First-principles data

Q: What does r2SCAN give for Ce3EuErN5 in P21/m?
A: The E_form is -1.69 eV per atom.

Task: estimate the r2SCAN result for Zr2Sb2O7 in Cc.
Answer: E_form -2.61 eV per atom

Q: What does r2SCAN give for orthorhombic ZrSi₆ in Cmcm?
A: The E_form is -0.25 eV per atom.

Task: estimate the r2SCAN+rVV10 result for GeTa2Te6 in C2/m.
Answer: E_form -0.24 eV per atom

Q: What does r2SCAN+rVV10 give for hexagonal Pb₃S in P6₃/mcm?
A: The E_form is -0.01 eV per atom.

Task: estimate the r2SCAN result for monoclinic MgB₁₀H₈ in C2/c.
Answer: E_form -0.17 eV per atom

Task: estimate the r2SCAN result for monoclinic Pd₅Te in C2/m.
Answer: E_form -0.21 eV per atom

Task: estimate the r2SCAN+rVV10 result for triclinic CrAlGeSe₅ in P1̄.
Answer: E_form -0.69 eV per atom

Task: estimate the r2SCAN+rVV10 result for Hg2OS in R3m.
Answer: E_form -0.37 eV per atom

Q: What does r2SCAN+U give for monoclinic InNiLa₂O₆ in P2₁/c?
A: The E_form is -2.63 eV per atom.

Q: What does r2SCAN give for cubic CoFe₃Nb₄Sb₄ in P4̄3m?
A: The E_form is -0.24 eV per atom.

Q: What does r2SCAN give for Y2MgPdO5 in Pca21?
A: The E_form is -2.89 eV per atom.

Q: What does r2SCAN+rVV10 give for trigonal ZrRhCoTe₆ in P3̄m1?
A: The E_form is -0.54 eV per atom.

Q: What does r2SCAN+rVV10 give for monoclinic TeSeO in P2₁?
A: The E_form is -0.54 eV per atom.

Task: estimate the r2SCAN result for orthorhombic TaTiAlN₄ in Pnma.
Answer: E_form -1.37 eV per atom

Q: What does r2SCAN give for trigonal CuCa₂Se₃ in P3m1?
A: The E_form is -1.59 eV per atom.

Q: What does r2SCAN give for monoclinic FeSc in C2/m?
A: The E_form is -0.09 eV per atom.

Q: What does r2SCAN give for rhombohedral Zn₂GeO₃ in R3c?
A: The E_form is -1.44 eV per atom.

Q: What does r2SCAN give for orthorhombic Co₃ZrGe₃ in Cmcm?
A: The E_form is -0.27 eV per atom.

Q: What does r2SCAN+rVV10 give for triclinic ZrPdF₈ in P1̄?
A: The E_form is -2.71 eV per atom.

Q: What does r2SCAN+rVV10 give for Ti2AuZnSb3 in P21/m?
A: The E_form is -0.37 eV per atom.

Q: What does r2SCAN give for hexagonal ZrMg₂O₃ in P6₃/mmc?
A: The E_form is -2.87 eV per atom.

Q: What does r2SCAN give for rhombohedral Al₈Ru₄Fe₃ in R3̄m?
A: The E_form is -0.47 eV per atom.

Task: estimate the r2SCAN result for rhombohedral MnTi₄ in R3̄c.
Answer: E_form 0.02 eV per atom

Task: estimate the r2SCAN result for ReFeNi2 in C2/m.
Answer: E_form -0.04 eV per atom

Task: estimate the r2SCAN result for rhombohedral Zn₂O in R3̄m.
Answer: E_form -0.83 eV per atom

Q: What does r2SCAN give for cubic AlZn₃Cu₈Ti₄ in Pm3̄m?
A: The E_form is -0.23 eV per atom.

Q: What does r2SCAN give for tetragonal Ag₃Mg₃Sc₄ in P4/mmm?
A: The E_form is -0.17 eV per atom.

Task: estimate the r2SCAN result for rhombohedral InN₃O₆ in R3̄.
Answer: E_form -0.41 eV per atom

Task: estimate the r2SCAN result for molybdite (molybdic anhydride) (no spin).
Answer: E_form -2.04 eV per atom
In the lab, MoO3 (Pnma) shows a formation enthalpy of -745.3 kJ/mol (298 K, Kubaschewski thermochemical tables).

Task: estimate the r2SCAN result for monoclinic ReMoTaHf₃Ba₆O₁₈ in Pm.
Answer: E_form -3.20 eV per atom

Q: What does r2SCAN give for hexagonal Re₂WC₂ in P6₃/mmc?
A: The E_form is -0.10 eV per atom.